Simulation summary

crystal; space group; system; method; remark; volume [A^3/atom]; observed
In₅As₃S₃; Pmm2; (010)-plane biaxial strain: +3.6%; DFT-PBEsol; -; 29.8; -
Cu₃Co₄Si; I4/mmm; -; DFT-PBEsol; -; 10.6; -
Sb₈Se₅STe₆; Cm; +1.5% axial strain in the [100] direction; MACE-MPA-0+D3(BJ) (machine-learned potential); -; 28.7; -
Nb5MoSi2; P-4m2; -; PET-OMat-S (machine-learned potential); -; 16.5; -
Li₂HgGeS₂Se₂; Fmm2; -; DFT-r2SCAN; -; 22.9; -
CdZnGeSe₄; I-4; (001)-plane biaxial strain: -4.5%; DFT-HSE06; -; 24.8; -
TlAgCdS₂; P2/c; -; PET-MAD-S 1.6 (machine-learned potential); -; 26.2; -
La₂YNi₉; R-3m; -; PET-OMat-S (machine-learned potential); -; 14.9; -
HfZr₂Ni₄Ge₂Si₂; Immm; -; DFT-r2SCAN; -; 14.4; -
Cd₂Ga₂Sn₃; C2/c; 75% unlike-species pairs, P-1 ordering; DFT-r2SCAN; -; 24.2; -
In2Te3; F-43m; -; rVV10; -; 37.2; volume = 35.18 Å³/atom (diffraction)
Lu₃PdNi₂; P4/mmm; (100)-plane biaxial strain: +2%; r2SCAN+rVV10; -; 18.5; -
chromium (Cr); Im-3m; (001)-plane biaxial strain: -1%; OFR2; -; 10.9; unstrained Cr (Im-3m): volume = 11.99 Å³/atom (diffraction)
La4PtSeS2; Cmmm; -; DFT-r2SCAN; -; 27.2; -
CuAgCdGeSe₂Te₂; P1; +1% axial strain in the [010] direction; DFT-PBEsol; -; 26.8; -
HfFeAl₅; P4/mmm; (110)-plane biaxial strain: -3.6%; DFT-PBEsol; -; 15.2; -
InGa₆As₃Sb₄; R3m; -; DFT-r2SCAN; -; 27.1; -
Pd₂Pt₂Al; I4/mmm; +3% axial strain in the [100] direction; DFT-r2SCAN; -; 14.8; -
AgCuZn₄; C2/m; (100)-plane biaxial strain: -4.5%; r2SCAN+D3(BJ); -; 13.4; -
AuGaS₂; I-42d; -; PBE0-1/3; -; 21.0; -
wolframite indium niobate; -; (001)-plane biaxial strain: -2%; DFT-HSE06; -; 11.8; unstrained InNbO4 (P2/c): volume = 11.96 Å³/atom (diffraction)
CH7P7O4; Pc; at 3 GPa; r2SCAN+D3(BJ); -; 12.2; -
Mo₁₀CuRhAl₄; I-42m; -; DFT-PBEsol; -; 14.7; -
CoRuCu₁₀; Cm; Imm2-type ordering; DFT-r2SCAN; doubtful; 11.7; -